Simulation summary

PBEsol gives scheelite SrWO4 (I41/a) (+3% uniaxial strain along [110]) (remark: doubtful) an electron effective mass m* of 2.90 m_e.

r2SCAN predicts that Ge₂MnPdY (I4̄m2, #119) has a net magnetization of 0.8 μ_B/atom.

B3PW91 gives CdV2O6 (Amm2) (on the lattice of ZnV2O6) a calculated lowest direct bandgap of 3.669 eV.

MACE-MPA-0 (machine-learned potential) gives AgAu₃Bi₄O₈ (Imm2, #44) a min. optical phonon freq. at Γ (imag. as negative) of 21.72 cm^-1.

PBEsol gives Na₃O₄Pu (Fmmm, #69) (+1.2% biaxial strain parallel to (001)) (remark: without LO-TO splitting) a highest optical phonon frequency at Γ of 595 cm^-1.

N12 gives AgSe₈Y₅ (I4̄, #82) a strong-absorption onset (α = 10 μm⁻¹) of 2.053 eV, a R(589 nm) of 39.55 %, a n(589 nm) of 4.314, an extinction coefficient k at 589 nm of 0.554, a n(193 nm) of 1.710 and an extinction coefficient k at 193 nm of 2.229.

r2SCAN gives Ba₆Ni₅O₁₅ (R32, #155) (+2% biaxial strain parallel to (101̄0)) (remark: doubtful) an E_strain of 6.922 meV atom⁻¹.

PBEsol gives tetragonal TlSe (I4/mcm) (remark: doubtful: the gap is so narrow that the bands may be crossed or inverted) a calculated lowest direct bandgap of 0.596 eV. Experimentally, it has a smallest direct gap of 1.05 eV (along c, polarised optical measurement).

rVV10 predicts that S₆SnTa₂ (P1, #1) (P1 configuration) has a formation energy per atom of -0.9 eV/atom.

LAK predicts that δ-tantalum nitride (Fm3̄m, #225) (at 2.5 gigapascals) has an atomic volume of 11 A^3/atom. In the lab, TaN (P6/mmm) at ambient pressure shows a volume of 11.31 Å³/atom (diffraction).

LDA gives C9H8BrNO (P-1) a hole eff. mass (directional harmonic avg.) of 3.443 m_e.

HSE06+D3(BJ) gives NbS₆Te₂W₃ (Imm2, #44) (constrained to the W₃VS₆Te₂ lattice) a DOS near E_F (about ±0.4 eV) of 0.201 states/eV per atom.

PBEsol gives BaMn2Ge2 (I4/mmm) (+2% biaxial strain in the (001) plane) a net magnetization of 0.8 μ_B/atom.

PBEsol gives Al₄V (Im3̄m, #229) a largest atomic spin magnetic moment of 0.705 Bohr magnetons, a VRH Poisson's ratio of 0.253, a longitudinal sound velocity v_l (polycrystalline) of 7.239 km/s, a polycrystalline transverse sound velocity of 4.165 km/s and a θ_D^el of 510.4 K.

HSE06 predicts that CaAu5Si2 (Immm) (+0.5% uniaxial strain along [010]) has a DOS near E_F (about ±0.2 eV) of 0.258 states/eV per atom.

r2SCAN predicts that Au₅W (P6̄2m, #189) (-1.2% biaxial strain parallel to (0001)) has a R(589 nm) of 51.12 %, a n(589 nm) of 3.577, an extinction coefficient k at 589 nm of 2.885, a n(193 nm) of 1.479 and an extinction coefficient k at 193 nm of 2.060.

HSE06 predicts that Y2Ni3ZnGe4 (P-4m2) (at 16 GPa) has an atomic volume of 15 A^3/atom.

BEEF-vdW gives EuCa2Sn4 (Immm) a formation energy per atom of -0.5 eV/atom.

r2SCAN gives CuGa₄Ni₅ (P4/mmm, #123) (-0.8% biaxial strain parallel to (001)) a unit-cell edge length a of 2.857 Å, a c-axis lattice parameter of 14.32 Å, a density ρ of 9.035 g/cm³, a mean nearest-neighbor separation of 2.466 Å, a smallest first-neighbour distance of nickel of 2.434 Å and a maximum first-shell Ni–neighbour separation r_max of 2.923 Å.

r2SCAN0 predicts that BeSe₃Te₂Zn₄ (Imm2, #44) has a calculated bandgap energy of 3.2 eV.

PBEsol gives AgIn₂NaSe₄ (I4̄2m, #121) a min. optical phonon freq. at Γ (imag. as negative) of 33.09 cm^-1.

r2SCAN-L gives AsPTa (P2/c, #13) an atomic volume of 17 A^3/atom.

r2SCAN gives BeMnS₄Zn₂ (I4̄2m, #121) a largest atomic spin magnetic moment of 4.364 Bohr magnetons and a median ħω of optical transitions of 6.956 eV.

r2SCAN+SOC predicts that Cu₅Pt₃ (Cmmm, #65) (remark: doubtful: it includes the strain energy of another functional's geometry) has a formation energy per atom of -0.1 eV/atom.

PBEsol predicts that MgTaCu4 (F-43m) (+0.75% biaxial strain in the (001) plane) has an atomic volume of 14 A^3/atom.

r2SCAN predicts that Ga₅HfMn₂ (I4/mmm, #139) (without spin polarization) has a unit-cell edge length a of 3.940 Å, a c-axis lattice parameter of 14.94 Å, a density ρ of 9.124 g/cm³ and a mean nearest-neighbor separation of 2.524 Å.

HSE06 gives B₂In₂N₅Sc (R3m, #160) a density ρ of 5.373 g/cm³, a mean nearest-neighbor separation of 1.806 Å, a unit-cell edge length a of 3.150 Å, a c-axis lattice parameter of 39.51 Å and a B-site bond length averaged over the 4 nearest neighbours of 1.790 Å.

r2SCAN predicts that Pb₃Ti₅ (P6₃/mcm, #193) (uniaxially strained by +2.4% along [0001]) has a DOS near E_F (about ±0.4 eV) of 0.984 states/eV per atom, an E_strain of 5.890 meV atom⁻¹ and a uniaxial stress σ (positive in tension) of 4.190 GPa.

PBEsol+SOC predicts that ClNdO₄Y₂ (P4/mmm, #123) has a largest atomic spin magnetic moment of 2.716 Bohr magnetons and a maximum on-site orbital magnetic moment (absolute value) of 1.922 Bohr magnetons.

r2SCAN predicts that MnTiW₂ (P4/nmm, #129) (-1.2% biaxial strain parallel to (001)) has a unit-cell edge length a of 4.293 Å, a c-axis lattice parameter of 6.240 Å, a density ρ of 13.59 g/cm³, a mean nearest-neighbor separation of 2.617 Å, a smallest first-neighbour distance of tungsten of 2.624 Å and a maximum first-shell W–neighbour separation r_max of 3.298 Å.

WC predicts that bcc gold has an atomic volume of 17 A^3/atom. Experimentally, Au (Fm-3m) has a volume of 16.88 Å³/atom (293 K, diffraction).

DD-RSH-CAM predicts that MnO₄Rb₃ (I4̄2m, #121) (constrained to the K₃MnO₄ lattice) has a calculated bandgap energy of 6.1 eV.